Computed values

- Be2F3I (Cm): PBEsol+D3(BJ) calculated band gap 4.89 eV
- HgGaAlSe3Te (P1): DFT (PBEsol) crystallographic density D_x 5.811 g/cm^3, average nearest-neighbor distance ⟨d_NN⟩ 2.483 Å, a-axis lattice constant 5.805 Å, b-axis length 5.868 Å, unit-cell parameter c 6.825 Å, average distance from the Hg site to its 4 nearest neighbors 2.699 Å
- Bi2SbS2 (C2/m), +4.5% biaxial strain in the (001) plane: HSE06 hybrid DFT calculated band gap 0.66 eV
- Fe7Ni2 (P-3m1): r2SCAN meta-GGA lowest zone-center optical phonon frequency (negative if imaginary) 140.2 1/cm
- C22H24S2 (P-1): HSEsol calculated band gap 3.51 eV
- Mn3Fe3Pt2Ni2 (P4mm): GAM net magnetization 2.17 μB/atom
- Gd2Pd6In (P-3m1), -0.75% uniaxial strain along [0001]: r2SCAN meta-GGA spin polarisation near the Fermi level 7.87 %, highest spin moment of any atom 7.092 μB, strain energy 0.218 meV/atom, uniaxial stress σ (positive in tension) -0.530 GPa
- C6H4F4Br2P2 (P-1): PET-MAD-S 1.6+D3(BJ) (machine-learned potential) ΔH_f -0.45 eV atom⁻¹
- C6H8Cl6Cu2N4 (P-1), -0.8% biaxial strain in the (001) plane: PBEsol+DMFT (remark: not the ground state) largest paramagnetic-state d-shell local moment at long times 0.050 μB, maximum short-time (τ = 0) d-shell moment 0.322 μB, quasiparticle mass enhancement 1.009
- KBe2BO3H2 (R32): r2SCAN meta-GGA volume per atom 11.1 Å3/atom
- SrGeF (R-3m), +2.25% shear strain between [1-100] and [11-20]: HSE06 hybrid DFT calculated lowest direct bandgap 1.097 eV, strain energy 1.236 meV/atom, shear stress τ 0.840 GPa
- OsTlBr6 (R-3m), on the lattice of OsTlCl6: DFT-LDA net magnetization 0.00 μB/atom
- Ni2CuIn4 (R-3m): MACE-MPA-0 (machine-learned potential) volume per atom 19.5 Å3/atom
- LiY2Cu2 (P4/mbm), at 4 GPa: r²SCAN+rVV10 volume per atom 19.8 Å3/atom
- CdPb4S3Se2 (I4/mmm): PET-OMAD-S (machine-learned potential) (remark: without LO-TO splitting) highest optical phonon frequency at Γ 273 1/cm
- LaAuSi (P63mc), on the lattice of LaAuGe: r2SCAN meta-GGA (remark: doubtful: the average over energy may be far from the value at the Fermi level itself, and can even change the other way) DOS within ~0.2 eV of E_F 0.416 states/eV per atom
- SnZrO3 (P4mm), +0.5% uniaxial strain along [110]: r2SCAN meta-GGA calculated lowest direct bandgap 2.385 eV
- NiAl3 (P63/mmc): rSCAN DOS within ~0.2 eV of E_F 0.450 states/eV per atom
- Ba2CuSi2O7 (P-421m), at 6 GPa: HSE06 hybrid DFT a-axis lattice constant 8.196 Å, unit-cell parameter c 5.154 Å, crystallographic density D_x 4.858 g/cm^3, average nearest-neighbor distance ⟨d_NN⟩ 1.798 Å, shortest bond length from O to its first coordination sphere 1.591 Å, distance from O to its farthest first-shell neighbor 1.658 Å; vs experiment: Ba2CuSi2O7 (P-421m) at ambient pressure: a = 8.284, c = 5.313 Å (diffraction)
- C4H6N6O3 (C2/c): rVV10 volume per atom 9.5 Å3/atom; vs experiment: volume 9.76 Å³/atom (100 K, diffraction)
- Cd2Zn5Te7 (R3m), +1% biaxial strain in the (0001) plane, other dimensions held: r2SCAN meta-GGA calculated band gap 1.32 eV
- Co6GaAl5 (Cmmm), +1% biaxial strain in the (001) plane: HSE06 hybrid DFT volume per atom 11.3 Å3/atom
- C12H10Cl2HgN2O4 (P-1), -1.5% biaxial strain in the (001) plane: PET-OMat-S+D3(BJ) (machine-learned potential) strain energy 0.357 meV/atom, mean biaxial stress (tension positive) -0.330 GPa
- Mo3Rh4Co (Cmm2): MACE-MPA-0 (machine-learned potential) lowest zone-center optical phonon frequency (negative if imaginary) 60.54 1/cm